{"formula": "AsGa3In3Sb5", "sg": "#8", "xc": "PET-OMAD-S (machine-learned potential)", "volume [Å³/atom]": 30.4}
{"formula": "AsBInN", "sg": "#187", "xc": "PBE+D3(BJ)", "volume [Å³/atom]": 18.0}
{"formula": "NbO5Ta", "sg": "#26", "case": "uniaxially strained by -1.5% along [100]", "xc": "DFT-PBEsol", "volume [Å³/atom]": 12.2}
{"formula": "HgPbSTe", "sg": "#160", "xc": "PET-OMat-S (machine-learned potential)", "volume [Å³/atom]": 35.8}
{"formula": "AsNaSe2", "sg": "#166", "observed": "AsNaSe2 (Pc): volume = 25.47 Å³/atom (100 K, diffraction)", "xc": "DFT-PBEsol", "volume [Å³/atom]": 22.7}
{"formula": "AlB2-type niobium diboride", "sg": "#191", "case": "biaxially strained by -1.2% in the (0001) plane", "xc": "PET-OMAD-S (machine-learned potential)", "volume [Å³/atom]": 9.0}
{"formula": "MgPbSe2", "sg": "#160", "xc": "MACE-MPA-0 (machine-learned potential)", "volume [Å³/atom]": 33.2}
{"formula": "CdPb3Te4", "sg": "#74", "xc": "DFT-PBEsol", "volume [Å³/atom]": 31.9}